compound & space group & case & theory & remark & result & experiment \\
\hline
GeNi$_{3}$Si & - & (11$\bar{2}$0)-oriented slab, around 8 Å in thickness, indices relative to the ordered structure's axes & DFT-PBEsol & - & lattice constant a 4.881 Å; lattice constant b 6.559 Å; mean distance to the nearest neighbour 2.302 Å; height between the outermost atoms 5.995 Å & - \\
Zr3V2C5 & R-3m & Hf substituting for Zr (site 2 of 2), 1 in 12 & DFT (r2SCAN) & doubtful: the cells may differ in a second way, such as a distortion that only some of them made, so their differences needn't come from the stated change & lattice constant a 3.199 Å; lattice constant c 38.44 Å; change in volume per atom -0.042 % & - \\
SiBiSe3 & R-3 & Al substituting for Si, 1 in 6 & r2SCAN+D3(BJ) & - & lattice constant a 6.789 Å; lattice constant c 20.40 Å; mean distance from the doped site to its 4 nearest neighbours 2.397 Å; change in volume per atom -0.654 % & - \\
O$_{5}$Ta$_{2}$ & Pmmn & Cr-on-Ta substitution, with 25% chromium & hybrid DFT (HSE06) & - & lattice constant a 3.788 Å; lattice constant b 12.51 Å; lattice constant c 3.920 Å; mean distance from the doped site to its 6 nearest neighbours 1.920 Å; change in volume per atom -3.595 % & - \\
ClFeLiMoO$_{4}$ & P2$_{1}$/m & In-on-Fe substitution, 1 out of 4 & DFT (r2SCAN) & - & lattice constant a 5.081 Å; lattice constant b 6.926 Å; lattice constant c 7.027 Å; mean distance from the doped site to its 4 nearest neighbours 2.128 Å; change in volume per atom 1.754 % & - \\
Ge$_{4}$MoRu$_{3}$ & R3 & - & DFT (r2SCAN) & - & lattice constant a 6.910 Å; lattice constant c 8.452 Å; density 9.831 g/cm³; mean distance to the nearest neighbour 2.451 Å; mean distance from Mo to its 13 nearest neighbours 2.794 Å & - \\
Mg6SSe5 & C2/m & P substituting for S, 1 in 4 & DFT (r2SCAN) & - & lattice constant a 6.682 Å; lattice constant b 11.49 Å; lattice constant c 6.651 Å; mean distance from the doped site to its 6 nearest neighbours 2.639 Å; change in volume per atom 0.364 % & - \\
LaPd6In & P4/mmm & Sn substituting for In, 1 in 4 & DFT (r2SCAN) & - & lattice constant a 4.139 Å; lattice constant c 8.075 Å; mean distance from the doped site to its 12 nearest neighbours 2.841 Å; change in volume per atom 0.018 % & - \\
beta-Al2TiO5 & Cmcm & Hf substituting for Ti, 1 in 6 & hybrid DFT (HSE06) & - & lattice constant a 3.588 Å; lattice constant b 9.372 Å; lattice constant c 9.765 Å; mean distance from the doped site to its 6 nearest neighbours 2.058 Å; change in volume per atom 1.610 % & - \\
Pt$_{3}$Se$_{5}$Te$_{3}$Zr & P3m1 & Br-on-Se substitution (site 5 of 5), 1 out of 15 & r2SCAN+rVV10 & - & lattice constant a 3.857 Å; lattice constant c 22.47 Å; mean distance from the doped site to its 3 nearest neighbours 2.889 Å; change in volume per atom 0.806 % & - \\
Ga$_{6}$N$_{8}$SnZn & Pm & - & DFT (r2SCAN) & - & lattice constant a 5.580 Å; lattice constant b 3.232 Å; lattice constant c 10.54 Å & - \\
AgAl$_{4}$Ni$_{3}$ & P4/mmm & - & DFT (r2SCAN) & - & lattice constant a 2.874 Å; lattice constant c 12.42 Å & - \\
Sc6GeSe2S3 & C2/m & Zr substituting for Sc (site 2 of 2), 1 in 18 & DFT (r2SCAN) & - & lattice constant a 6.550 Å; lattice constant b 11.35 Å; lattice constant c 6.556 Å; mean distance from the doped site to its 6 nearest neighbours 2.699 Å; change in volume per atom 0.062 % & - \\
Ta5Mo3 & C2/m & - & DFT (r2SCAN) & - & lattice constant a 10.30 Å; lattice constant b 3.221 Å; lattice constant c 9.261 Å; density 14.55 g/cm³; mean distance to the nearest neighbour 2.749 Å; β of the conventional cell 117.6 ° & - \\
GaNb$_{2}$Zn$_{3}$ & R$\bar{3}$m & Zr-on-Nb substitution, 1 out of 8 & DFT (r2SCAN) & - & lattice constant a 5.004 Å; lattice constant c 12.51 Å; mean distance from the doped site to its 16 nearest neighbours 3.011 Å; change in volume per atom 1.340 % & - \\
CoCu$_{4}$Ni$_{3}$ & Cmm2 & - & DFT (r2SCAN) & - & lattice constant a 5.037 Å; lattice constant b 6.997 Å; lattice constant c 5.011 Å & - \\
Ag$_{2}$Cu$_{4}$Pt & R3m & - & DFT (r2SCAN) & - & lattice constant a 2.722 Å; lattice constant c 45.32 Å; density 11.39 g/cm³; mean distance to the nearest neighbour 2.602 Å; shortest distance between two atoms 2.495 Å & - \\
chalcopyrite CdSiAs2 & I-42d & Ru substituting for Cd, 1 in 10 & hybrid DFT (HSE06) & - & lattice constant a 5.897 Å; lattice constant c 10.89 Å; mean distance from the doped site to its 4 nearest neighbours 2.455 Å; change in volume per atom -1.293 % & - \\
kesterite Cu$_{2}$Se$_{4}$SnZn & - & Na-on-Cu substitution (site 2 of 2), 1 out of 10 & DFT (r2SCAN) & - & lattice constant a 5.751 Å; lattice constant c 11.41 Å; mean distance from the doped site to its 4 nearest neighbours 2.717 Å; change in volume per atom 2.113 % & - \\
La2TaNbO8 & P2 & P substituting for O (site 1 of 4), 12.5% P & DFT (r2SCAN) & - & lattice constant a 5.435 Å; lattice constant b 6.032 Å; lattice constant c 5.518 Å; mean distance from the doped site to its nearest neighbour 2.528 Å; change in volume per atom 7.558 % & - \\
Ba$_{2}$OPSbZn$_{2}$ & P1 & - & DFT (r2SCAN) & - & lattice constant a 4.193 Å; lattice constant b 6.565 Å; lattice constant c 7.063 Å; density 5.702 g/cm³; mean distance to the nearest neighbour 2.422 Å; mean distance from Sb to its 3 nearest neighbours 2.707 Å & - \\
IrMgP & P31m & - & DFT (r2SCAN) & - & lattice constant a 6.363 Å; lattice constant c 3.739 Å & - \\
sinoite (N$_{2}$OSi$_{2}$) & - & Ir-on-Si substitution, 1 out of 24 & hybrid DFT (HSE06) & - & lattice constant a 8.950 Å; lattice constant b 5.522 Å; lattice constant c 4.867 Å; mean distance from the doped site to its 4 nearest neighbours 1.931 Å; change in volume per atom 1.147 % & - \\
Ca$_{5}$O$_{6}$V & C2/m & S-on-O substitution (site 1 of 2), 1 out of 24 & hybrid DFT (HSE06) & not the ground state & lattice constant a 5.819 Å; lattice constant b 10.08 Å; lattice constant c 5.811 Å; mean distance from the doped site to its 6 nearest neighbours 2.548 Å; change in volume per atom 2.662 % & - \\
CGeSiSn & I2$_{1}$2$_{1}$2$_{1}$ & - & DFT (r2SCAN) & - & lattice constant a 5.165 Å; lattice constant b 5.355 Å; lattice constant c 10.37 Å & - \\
AuCl$_{3}$Fr & I4/mmm & Te-on-Cl substitution (site 1 of 2), 1 out of 24 & DFT (r2SCAN) & - & lattice constant a 7.624 Å; lattice constant c 11.15 Å; mean distance from the doped site to its nearest neighbour 2.488 Å; change in volume per atom 2.204 % & - \\
La3ScO6 & Amm2 & - & hybrid DFT (HSE06) & - & lattice constant a 3.892 Å; lattice constant b 9.420 Å; lattice constant c 8.515 Å & - \\
Ga$_{2}$HfZn & P4/mmm & - & DFT (r2SCAN) & - & lattice constant a 4.038 Å; lattice constant c 3.957 Å & - \\
Br$_{2}$Zn & I$\bar{4}$2d & Cd-on-Zn substitution, 1 out of 10 & DFT (r2SCAN) & - & lattice constant a 5.833 Å; lattice constant c 10.78 Å; mean distance from the doped site to its 4 nearest neighbours 2.621 Å; change in volume per atom 1.520 % & - \\
La$_{3}$NbO$_{7}$ & Cmcm & - & DFT-PBEsol & - & lattice constant a 11.10 Å; lattice constant b 7.489 Å; lattice constant c 7.740 Å & a = 11.176, b = 7.639, c = 7.761 Å (polycrystal, X-ray diffraction, on the paper's own axes) \\
Ba$_{2}$O$_{7}$PV & Cm & - & hybrid DFT (HSE06) & - & lattice constant a 7.742 Å; lattice constant b 10.18 Å; lattice constant c 4.990 Å & - \\
B$_{2}$Rh$_{3}$Tb & P6/mmm & Cl-on-B substitution, 1 out of 12 & DFT-PBEsol & - & lattice constant a 5.364 Å; lattice constant c 3.179 Å; mean distance from the doped site to its 6 nearest neighbours 2.489 Å; change in volume per atom 2.905 % & - \\